DFT results

DFT (r2SCAN) gives Cu₃In₂Ag in Amm2 an E_form of 0.06 eV per atom. RPA@r2SCAN predicts that fluorite-type silica in Fm-3m has an E_form of -1.76 eV per atom. Experiment gives SiO2 (P3121) a formation enthalpy of -910.9 kJ/mol (298 K, Kubaschewski thermochemical tables). AM05 gives AlRuNi₂C in P4/mmm an E_form of -0.22 eV per atom. DFT (r2SCAN) gives Mg3SSe2 in P3m1 an E_form of -1.52 eV per atom. DFT (r2SCAN) predicts that In₂MoO₆ in I-42m has an E_form of -1.92 eV per atom. optB86b-vdW predicts that SrCd5P4 in P-3m1 (remark: doubtful: it includes the strain energy of another functional's geometry) has an E_form of -0.29 eV per atom. hybrid DFT (HSE06) predicts that GaAl3BSb5 in R3m (remark: doubtful: it includes the strain energy of another functional's geometry) has an E_form of -0.03 eV per atom. HSE06+D3(BJ) gives AsPTe₃ in C2/m an E_form of 0.10 eV per atom. rev-vdW-DF2 gives BiPOS₂ in P4/nmm an E_form of -0.58 eV per atom. hybrid DFT (HSE06) predicts that InYSe2 in Cccm (remark: doubtful: it includes the strain energy of another functional's geometry) has an E_form of -1.21 eV per atom. vdW-DF-C09 predicts that Ni₃HgAl₂ in P4/mmm (remark: doubtful: it includes the strain energy of another functional's geometry) has an E_form of -0.45 eV per atom. TM gives MgNb₂O₅ in Cmcm (remark: doubtful: it includes the strain energy of another functional's geometry) an E_form of -2.57 eV per atom. DFT (LDA) predicts that Ca₂Ni₃Ga in R-3m has an E_form of -0.37 eV per atom. DFT (LDA) gives SnGe₄Se₃Te₂ in I4mm (remark: doubtful: it includes the strain energy of another functional's geometry) an E_form of -0.21 eV per atom. DFT (r2SCAN) predicts that La₂CoPtO₆ in P2₁/c (ferromagnetic configuration) (remark: doubtful: it includes the strain energy of another functional's geometry) has an E_form of -2.43 eV per atom. DFT (r2SCAN) gives Ti₃Ru₂Tl₃ in P-62m an E_form of -0.15 eV per atom. r2SCAN+D3(BJ) predicts that C₂F₆Br₅SeTa in Cmc2₁ has an E_form of -1.40 eV per atom. PET-MAD-S 1.6 (machine-learned potential) gives InGa₃AsSb₃ in Pmm2 an E_form of -0.25 eV per atom. DFT-PBEsol predicts that Na2TlInBr4 in Imma has an E_form of -1.22 eV per atom. PET-OMAD-S (machine-learned potential) predicts that TeSe in P6₃mc has an E_form of 0.40 eV per atom. MACE-MPA-0 (machine-learned potential) gives silver copper sulfide in Pnma (remark: doubtful: it relaxed to a cell whose proportions differ from the given one's by over 8%) an E_form of -0.12 eV per atom. vdW-DF2 predicts that La₂Y₄Li₅Au in I4/mmm (remark: doubtful: it includes the strain energy of another functional's geometry) has an E_form of -0.06 eV per atom. DFT (r2SCAN) gives Pb₃GeTeSSe₂ in C2/m an E_form of -0.46 eV per atom. SOGGA11 gives Zr₂N₂Te in Immm an E_form of -1.45 eV per atom.